Computed values

At the rev-vdW-DF2 level, Sn4TiS2Se8 [P3m1] shows a calculated energy gap of 0.17 eV.
According to PBE0@PBE, corundum-type In2O3 [R-3c] has a calculated energy gap of 3.43 eV. As measured, it has a band gap of 3.0 eV (corundum type, approximate).
According to PBEsol, Pb3SiC2 [P3m1] (at p = 3 GPa) has a calculated energy gap of 0.00 eV.
At the LDA level, Mn2AlB2 MAB phase (under uniaxial strain of +1% in the [100] direction) shows a calculated energy gap of 0.00 eV. When unstrained Mn2AlB2 (Cmmm) is measured, the band gap is 0 eV (metallic, no gap).
At the WC level, zinc-blende CdTe [F-43m] (on the lattice of HgTe) shows a calculated energy gap of 0.58 eV. Experimentally, CdTe (F-43m) has a band gap of 1.4 eV (p-type electrode).
At the vdW-DF level, ordered InSe0.5S0.5 [P-3m1] shows a calculated energy gap of 0.63 eV.
According to r²SCAN, BaSrTi2O6 [Amm2] (under uniaxial strain of +3% in the [010] direction) has a calculated energy gap of 2.15 eV. Measurements on Ba0.5Sr0.5TiO3 (alloy, Pm-3m) find an optical gap of 3.96 eV (film).
According to r²SCAN, ordered InP0.75As0.25 [P-4m2] has a calculated energy gap of 0.77 eV.
According to GW (G0W0@PBE), CaPbF4 [P4/mmm] has a calculated energy gap of 6.72 eV.
At the GW (G0W0@PBE) level, NaAsS2 [R-3m] (at p = 4.5 GPa) shows a calculated energy gap of 1.77 eV. Measurements on NaAsS2 (P21/c) at ambient pressure find a band gap of 2.23 eV.
At the PBE0@PBE level, CdZrO2Br2 [P4mm] (in the unit cell of PbZrO2Br2) shows a calculated energy gap of 3.96 eV.
According to HSE06@PBE, zinc-blende AlAs [F-43m] (under uniaxial strain of -1% in the [111] direction) has a calculated energy gap of 2.07 eV. When unstrained AlAs (F-43m) is measured, the band gap is 2.2 eV (0 K).
According to LDA, Hf3Zr4Si [Pmm2] has a calculated energy gap of 0.00 eV.
According to rSCAN, ordered ZnSe0.25Te0.75 [P-4m2] has a calculated energy gap of 1.67 eV.
According to PBE, Ga3AlN2As2 [P3m1] (at 7.5 GPa) has a calculated energy gap of 0.00 eV.
According to HSE06, LaOI [P4/nmm] has a calculated energy gap of 4.46 eV. Measurements on it find an optical gap of 4.82 eV (powder, diffuse reflectance edge).
At the PBE0@PBE level, BeBr2 [Ibam] shows a calculated energy gap of 7.30 eV.
According to HSEsol, Ge5SiN8 [Pm] has a calculated energy gap of 3.98 eV.
According to AM05, InP [P-6m2] has a calculated energy gap of 0.00 eV. Experimentally, InP (phase not stated) has a band gap of 1.34 eV (direct, optical).
At the PBE level, Bi2TiFeO6 [Amm2] (-1.5% biaxial strain in the (001) plane) (remark: doubtful: the gap is so narrow that the bands may be crossed or inverted) shows a calculated energy gap of 0.08 eV.
At the LDA level, AgCu2Sn [Pm] (under uniaxial strain of +1.6% in the [010] direction) shows a calculated energy gap of 0.00 eV.
According to GW (G0W0@PBE), ordered Si0.5Ge0.5 [Pm] (under uniaxial strain of +1.6% in the [010] direction) has a calculated energy gap of 0.60 eV. Experiment gives Si0.5Ge0.5 (alloy, amorphous) an optical gap of 1.43 eV (film, hydrogenated a-Si,Ge:H, about 50 at.% Ge, magnetron sputtered, Tauc plot).
At the PBE0@PBE level, normal spinel MgGa2O4 (+4.5% biaxial (001) strain at constant perpendicular cell length) shows a calculated energy gap of 5.18 eV.
At the HSEsol level, ordered Ge0.1Si0.9 [I-4m2] shows a calculated energy gap of 1.04 eV.